We ran r2SCAN+rVV10 on KBa12Ir4 (space group Im-3) and found that its largest atomic moment is 0.08 μB, its magnetisation is 0.03 T and its size of the spin polarisation at Fermi level is 7 %.
We ran r2SCAN+rVV10 on CsNi25Sn5Te10 (space group P4/mmm) (remark: the magnetic order is undecided) and found that its largest atomic moment is 0.18 μB, its magnetisation is 0.04 T, its size of the spin polarisation at Fermi level is 1 % and its lead of parallel spins over the best other order is 0.0 meV per magnetic atom.
When Co5Ge (space group P-3m1, no. 164) is calculated with r2SCAN, the largest atomic moment is 2.09 μB, the magnetisation is 1.52 T, the size of the spin polarisation at Fermi level is 62 % and the lead of parallel spins over the best other order is 60 meV per magnetic atom.
We ran r2SCAN on HfTi5Cr6C9 (space group Cm, no. 8) and found that its largest atomic moment is 1.36 μB, its magnetisation is 0.00 T, its size of the spin polarisation at Fermi level is 5 % and its lead of parallel spins over the best other order is -47 meV per magnetic atom.
When La7Ni8InO16(O2)8 (space group P1) is calculated with r2SCAN+U, the largest atomic moment is 0.96 μB, the magnetisation is 0.00 T and the lead of parallel spins over the best other order is -5 meV per magnetic atom.
We ran r2SCAN on Nd15Al16O48 (space group R32, no. 155) (remark: 4f moments left out; the magnetic order is undecided) and found that its largest atomic moment is 0.36 μB, its magnetisation is 0.04 T, its size of the spin polarisation at Fermi level is 74 % and its lead of parallel spins over the best other order is 3 meV per magnetic atom.
We ran r2SCAN on CaIrO3 (space group C2/m, no. 12) (remark: the magnetic order is undecided) and found that its largest atomic moment is 0.45 μB, its magnetisation is 0.00 T, its size of the spin polarisation at Fermi level is 0.00 % and its lead of parallel spins over the best other order is -4 meV per magnetic atom. Experimentally, CaIrO3 (Cmcm) has a saturation moment per atom of 0.008 μB (polycrystal, 5 K, SQUID magnetometry).
When Cu2NiSn3S8 (space group R-3m, no. 166) is calculated with r2SCAN+rVV10, the largest atomic moment is 1.40 μB, the magnetisation is 0.00 T and the lead of parallel spins over the best other order is -27 meV per magnetic atom.
We ran r2SCAN on KMn3Sb4 (space group P-3m1, no. 164) (remark: the magnetic order is undecided) and found that its largest atomic moment is 3.95 μB, its magnetisation is 0.59 T, its size of the spin polarisation at Fermi level is 46 % and its lead of parallel spins over the best other order is 1 meV per magnetic atom.
We ran r2SCAN on CoNiPt (space group Imm2, no. 44) and found that its largest atomic moment is 2.12 μB, its magnetisation is 0.97 T, its size of the spin polarisation at Fermi level is 59 % and its lead of parallel spins over the best other order is 97 meV per magnetic atom.
When SrLa3CoTi3O12 (space group P1) is calculated with r2SCAN, the largest atomic moment is 2.46 μB, the magnetisation is 0.03 T, the size of the spin polarisation at Fermi level is 53 % and the lead of parallel spins over the best other order is -5 meV per magnetic atom.
We ran r2SCAN on Zr3Al2C2 (space group R-3m, no. 166) (remark: the magnetic order is undecided) and found that its largest atomic moment is 0.06 μB, its magnetisation is 0.07 T and its size of the spin polarisation at Fermi level is 21 %.
We ran r2SCAN on MnAl30GeO48 (space group P1, no. 1) (remark: the magnetic order is undecided) and found that its largest atomic moment is 4.05 μB.
When Ti4Hg4Zn3 (space group I4/mmm) is calculated with r2SCAN, the largest atomic moment is 0.93 μB, the magnetisation is 0.00 T, the size of the spin polarisation at Fermi level is 0.00 % and the lead of parallel spins over the best other order is -16 meV per magnetic atom.
We ran r2SCAN on Ba2Gd3Bi3TeO13 (space group C2/m, no. 12) (remark: the magnetic order is undecided) and found that its largest atomic moment is 6.88 μB, its magnetisation is 0.00 T and its lead of parallel spins over the best other order is -2 meV per magnetic atom.
When LiNiSn (space group P-62m, no. 189) is calculated with r2SCAN, the largest atomic moment is 0.28 μB, the magnetisation is 0.05 T, the size of the spin polarisation at Fermi level is 28 % and the lead of parallel spins over the best other order is 6 meV per magnetic atom.
When Ni2InRuO6 (space group R3, no. 146) is calculated with r2SCAN, the largest atomic moment is 1.50 μB and the magnetisation is 0.11 T.
When half-Heusler MnIrSb (space group F-43m, no. 216) is calculated with r2SCAN (remark: the magnetic order is undecided), the largest atomic moment is 3.81 μB, the magnetisation is 0.70 T, the size of the spin polarisation at Fermi level is 17 % and the lead of parallel spins over the best other order is 0.0 meV per magnetic atom. Experimentally, it has a saturation moment per atom of 1.27 μB (C1_b half-Heusler).
We ran r2SCAN on hexagonal MnPtGa (space group P63/mmc, no. 194) and found that its largest atomic moment is 4.04 μB, its magnetisation is 1.05 T, its size of the spin polarisation at Fermi level is 2 % and its lead of parallel spins over the best other order is 8 meV per magnetic atom. Experiment gives it a saturation moment per atom of 1.05 μB (Ni2In type, powder, magnetometry).
We ran r2SCAN on Mo3NiPt2 (space group Pmma) (remark: the magnetic order is undecided) and found that its largest atomic moment is 0.21 μB, its magnetisation is 0.03 T and its lead of parallel spins over the best other order is 0.0 meV per magnetic atom.
When Co2AgTe (space group P-3m1, no. 164) is calculated with r2SCAN, the largest atomic moment is 2.12 μB, the magnetisation is 0.00 T, the size of the spin polarisation at Fermi level is 0.00 % and the lead of parallel spins over the best other order is -6 meV per magnetic atom.
We ran r2SCAN on La3O3(O2)2 (space group C2/m, no. 12) and found that its largest atomic moment is 0.56 μB, its magnetisation is 0.00 T and its lead of parallel spins over the best other order is -3 meV per magnetic atom.
When Al2VO4 (space group Pmma, no. 51) is calculated with r2SCAN+U, the largest atomic moment is 2.12 μB, the magnetisation is 0.00 T and the lead of parallel spins over the best other order is -299 meV per magnetic atom.
When Sr2MnO3 (space group Pnma, no. 62) is calculated with r2SCAN+U, the largest atomic moment is 3.81 μB, the magnetisation is 0.00 T and the lead of parallel spins over the best other order is -51 meV per magnetic atom.